When Si co-doped with Ga (10^20.16 cm⁻³) and Sn (10^20.1 cm⁻³) and grown at 1200 °C is calculated with HSE (25% exact exchange in Si, 33% in Ge) defect energies in mass action (remark: in holes, at the solubility limit), the log10 of the doping limit in cm⁻³ is 20.06.
When the HCC–Si–CH2–Si–CCH surface dimer is calculated with Quantum ESPRESSO (PBE, equivalent core), the ΔBE(Si 2p, left atom) is 0.70 eV and the Si 2p CLS (right atom) is 0.70 eV.
When Pd4As3Te2 in R3m is calculated with r²SCAN, the V/N is 20.5 Å³/atom.
We ran r²SCAN on UAsS in P4/nmm (remark: the magnetic order is undecided) and found that its total magnetic moment per atom is 0.90 μB per atom. In the lab, it shows a saturation moment per atom of 0.39 μB (4.2 K, spontaneous moment from easy-axis magnetisation).